{"compound": "Cu2Ag5In3", "space_group": "Pm", "system": "-1.5% biaxial strain in the (001) plane", "method": "MACE-MPA-0 (machine-learned potential)", "volume [Å³ per atom]": 19}
{"compound": "Cd5Se2Te3", "space_group": "I-4m2", "system": "at 4 GPa", "method": "PBE", "orientationally averaged effective hole mass (harmonic average) [m₀]": 0.157}
{"compound": "PtNi3GeSi3", "space_group": "Pm", "system": "+3% biaxial strain in the (010) plane", "method": "PBEsol", "calculated electronic band gap [eV]": 0.0}
{"compound": "zinc-blende CuCl", "space_group": "F-43m", "method": "PBEsol", "bulk modulus [GPa]": 62, "lab value": "bulk modulus 38.1 GPa (powder, high-pressure neutron diffraction)"}
{"compound": "Ba2TaSnO6", "space_group": "P4/mmm", "method": "revTPSS", "near-Fermi-level density of states (DOS, window half-width ≈ 0.2 eV) [states/eV per atom]": 0.091}
{"compound": "LaLuO3", "space_group": "P3m1", "system": "-1.6% uniaxial strain along [0001]", "method": "PBE+D3(BJ)", "strain energy per atom [meV atom⁻¹]": 1.340, "uniaxial stress (tension positive) [GPa]": -1.759}
{"compound": "HfZr2NbO8", "space_group": "Pmm2", "system": "+1.6% uniaxial strain along [001]", "method": "MACE-MPA-0 (machine-learned potential)", "strain energy per atom [meV atom⁻¹]": 2.483, "uniaxial stress (tension positive) [GPa]": 4.216}
{"compound": "SnZnSeTe", "space_group": "R3m", "method": "LDA", "E_f [eV/atom]": -0.3}
{"compound": "Cd4SSe2Te", "space_group": "Pm", "system": "+1.5% biaxial strain in the (010) plane", "method": "PBE+D3", "calculated direct gap E_g,dir [eV]": 0.307}
{"compound": "GaSb", "space_group": "I-4m2", "method": "PBE", "mass density [g/cc]": 6.586, "mean nearest-neighbour distance [Å]": 2.883, "unit cell dimension a [Å]": 5.548, "length of lattice vector c [Å]": 3.138, "minimum distance from Ga to any other atom [Å]": 2.883, "lab value": "GaSb (F-43m): density 5.6137 g/cm³ (single crystal, 298 K)"}
{"compound": "Ag2TaNbO6", "space_group": "Cm", "method": "MACE-MPA-0 (machine-learned potential)", "remark": "doubtful", "E_f [eV/atom]": -2.0}
{"compound": "Ni8Ge3Si5", "space_group": "Cm", "method": "PBE", "near-Fermi-level density of states (DOS, window half-width ≈ 0.4 eV) [states/eV per atom]": 0.286}